Computed values

formula, symmetry, method, volume [Å³/atom], observed
NiC, Cmcm, r²SCAN+rVV10, 8.2, -
NaBaAlWO6, "P4/nmm, #129", r2SCAN, 11.6, -
elemental sulfur, "P2_12_12, #18", rev-vdW-DF2, 26.0, S (Fddd): volume = 25.52 Å³/atom (diffraction)
BaFe2S4, Fddd, r2SCAN, 25.0, -
titanium(IV) oxide, "P-31m, #162", r2SCAN, 10.2, TiO2 (P42/mnm): volume = 10.39 Å³/atom (diffraction)
ZrO2, Pbcn, r2SCAN, 12.4, ZrO2 (P21/c): volume = 11.88 Å³/atom (diffraction)
Mn2MoO6, P-1, r²SCAN+U, 10.9, -
Mg2InC, "P-3, #147", r2SCAN, 21.2, -
SrFeN, "Cmcm, #63", r2SCAN, 20.1, -
akimotoite (magnesium metasilicate), -, PBEsol, 8.8, volume = 8.75 Å³/atom (diffraction)
Co2GeS4, "Pmn2_1, #31", r2SCAN, 20.4, -
RuVO5, "Pmm2, #25", r²SCAN+rVV10, 12.1, -